Calculated properties

| Formula | Space group | Theory | Cell volume per atom [Å³ per atom] | observed |
|---|---|---|---|---|
| B2 ScAl | #221 | revTPSS | 19 | - |
| rhombohedral CsGeBr3 | R3m | vdW-DF2 | 39 | - |
| hexagonal Pd2Ge | #189 | PBEsol | 15 | - |
| NbS2Cl2 | #12 | r²SCAN-L | 23 | volume = 21.90 Å³/atom (diffraction) |
| ScF3 | Pm-3m | HSEsol | 16 | volume = 16.15 Å³/atom (300 K, diffraction) |
| YbVO4 | I41/amd | vdW-DF3-opt2 | 13 | volume = 12.87 Å³/atom (diffraction) |
| LaCuOSe | P4/nmm | PBE | 18 | volume = 18.19 Å³/atom (diffraction) |
| cubic Laves phase yttrium dialuminide | - | LAK | 20 | - |